r2SCAN run on Mg2OS (#59) finished: calculated maximum bandgap in the neighbourhood of the Fermi energy = 3.941 eV, calculated energy gap between occupied and unoccupied states = 3.941 eV
PBEsol run on fluorite-type CoSi2 (#225), Sn atom occupying a Co lattice site (Sn_Co), 1/8 substitution finished: density of electronic states g(E) within roughly 0.4 eV on either side of the Fermi level = 0.228 states/eV per atom
HSE12 run on S2SnSr (#31) finished: calculated smallest direct gap = 1.068 eV
HSE06 run on Sb2Se2Te (#160), Re atom occupying a Sb lattice site (Re_Sb) (next to 6 Se), x_Re = 12.5% (remark: doubtful: the moment doesn't fit the electron count, so bands are partly filled on this k-mesh) finished: calculated energy gap between occupied and unoccupied states = 0.000 eV, total spin magnetic moment of the cell = 0.752 μ_B, largest single-site spin moment (m_max) = 0.524 μ_B
PBEsol run on CaPtH4 (Immm), (110) surface, 12.0 Å film finished: valence band maximum below the vacuum level = 5.36 eV
LDA run on Cu2MoSe4 (#111), two-dimensional crystal, number of layers: 1 finished: cleaving energy = 0.32 J/m2
r2SCAN+rVV10 run on Fe3Sb2Ti2(11-20) slab (#160), 4.2 Å slab (remark: doubtful: it includes the strain energy of another functional's geometry) finished: surface energy per unit area = 2.05 J/m2
r2SCAN run on Al4GeO10Ti (#38), Si atom occupying an Al lattice site (Si_Al) (site 2 of 2), x_Si = 8.33% finished: total spin magnetic moment of the cell = 1 μ_B, largest single-site spin moment (m_max) = 0.431 μ_B
PBEsol run on CrIr4, film with its surfaces parallel to the (110) planes, approximately 8 Å thick, {210} in cubic notation, with gold replacing the outermost iridium finished: density of electronic states g(E) within roughly 0.2 eV on either side of the Fermi level = 1.094 states/eV per atom, spin polarisation in the vicinity of the Fermi level = 15.57 %, largest single-site spin moment (m_max) = 1.791 μ_B
PBEsol run on Ir4Ta3W (#47) finished: density of electronic states g(E) within roughly 0.4 eV on either side of the Fermi level = 0.647 states/eV per atom
PBEsol run on Cd2GeSe4 (I-42m), (101) surface, 5.2 Å film finished: surface energy per unit area = 0.25 J/m2
PET-MAD-S 1.6 (machine-learned potential) run on Ag4As2Ba (#136) (remark: without LO-TO splitting) finished: highest optical phonon frequency at Γ = 157 cm⁻¹
r2SCAN run on GaIn7P7Sb (#8), neutral In vacancy (V_In) (site 5 of 7), cell size N_atoms = 32 (remark: doubtful: the moment doesn't fit the electron count, so bands are partly filled on this k-mesh) finished: total spin magnetic moment of the cell = 1.998 μ_B, largest single-site spin moment (m_max) = 0.377 μ_B
WC run on L12 AlNi3 finished: density of electronic states g(E) within roughly 0.4 eV on either side of the Fermi level = 0.946 states/eV per atom, spin polarisation in the vicinity of the Fermi level = -28.23 %, largest single-site spin moment (m_max) = 0.255 μ_B [experiment: ordered moment 0.075 μB (cubic Cu3Au type (L1_2), for Ni, magnetisation)]
PBEsol+SOC run on GaAl5P2As4 (P3m1), neutral Al vacancy (site 4 of 5), 48-atom cell (remark: doubtful: the moment doesn't fit the electron count, so bands are partly filled on this k-mesh) finished: total spin magnetic moment of the cell = 1.199 μ_B, largest single-site spin moment (m_max) = 0.217 μ_B, maximum on-site orbital magnetic moment (absolute value) = 0.001 μ_B
r2SCAN run on TaNb2W3 (P4/mmm), (110) surface, 9.1 Å film finished: vacuum work function = 4.72 eV
HSE06 run on Al3As2InSb2 (#8), Ga atom occupying an In lattice site (Ga_In), 1/4 substitution finished: calculated maximum bandgap in the neighbourhood of the Fermi energy = 1.253 eV, calculated energy gap between occupied and unoccupied states = 1.253 eV
r2SCAN run on GeLa4Mg3 (#123), Cd atom occupying a Mg lattice site (Cd_Mg) (14-fold site), 1/12 substitution finished: density of electronic states g(E) within roughly 0.4 eV on either side of the Fermi level = 0.904 states/eV per atom
r2SCAN run on ordered In0.5Ga0.5P(11-20) slab (#166), 6.0 Å slab finished: surface energy per unit area = 0.84 J/m2
PBEsol run on BaGa9Ir2 (#191) finished: density of electronic states g(E) within roughly 0.4 eV on either side of the Fermi level = 0.204 states/eV per atom
PBEsol run on Ni2Pu2Sn(100) slab (#127), 7.0 Å slab (remark: not the ground state) finished: surface energy per unit area = 1.50 J/m2
HSE06@PBE run on KSbF6 (Fm-3m), (001) surface, 9.0 Å film finished: CBM depth below vacuum = 3.74 eV
r2SCAN run on CoFe2Mn4Ni3Pd2 (#107) finished: volume per atom = 12.9 Å³/atom
r2SCAN run on CaGaIrSn(110) slab (#36), 11.8 Å slab finished: surface energy per unit area = 1.19 J/m2